First-principles data

compound; space group; system; theory; result; measured
VZr2HfS8; #156; -; DFT-LDA; maximum spin magnetic moment on a single atom 1.062 Bohr magnetons; -
Sn2ZnCuO6; #146; 8 GPa; DFT (PBEsol); "DOS(E_F) 0.451 states/eV per atom; spin polarisation of the electronic states near the Fermi level -100 %; maximum spin magnetic moment on a single atom 0.612 Bohr magnetons"; -
Ga2InAgC2; #164; 3 GPa; DFT (PBE); average DOS within approximately ±0.2 eV of the Fermi level 0.214 states/eV per atom; -
InBTeF4; #216; -; PET-MAD-S 1.6 (machine-learned potential); lowest optical phonon frequency at Γ (imaginary shown as negative) 36.84 1/cm; -
CaTi2O4-type Al2MgO4; -; -; rigid-ion Morse (force field); V/N 8.5 Å3/atom; Al2MgO4 (Fd-3m): volume = 9.87 Å³/atom (diffraction)
SnVAs2Cl2; #10; 2 GPa; r2SCAN meta-GGA; magnetization M 0.24 μ_B/atom; -
Ti2SnPb3O9; #65; -; r2SCAN meta-GGA; maximum first-shell bond length around tin 2.058 angstrom; -
WIrO5; #38; ε_biax = -1.6% in the (001) plane; MACE-MPA-0 (machine-learned potential); V/N 13.4 Å3/atom; -
Mn2SrAs2; #164; ε_biax = +1.6% in the (0001) plane; DFT (PBE); lattice strain Δd/d_0 of the (0001) planes -0.829 %; -
NbTi; #65; -; MACE-MPA-0 (machine-learned potential); ΔH_f 0.04 eV per atom; -
3C-SiC; -; ε_biax = +1.5% in the (001) plane; PBEsol+D3; theoretical smallest direct gap 4.394 eV; unstrained SiC (3C, F-43m): smallest direct gap = 6.0 eV (298 K)
Al8Mn4V; #139; -; DFT (PBE); magnetization M 0.56 μ_B/atom; -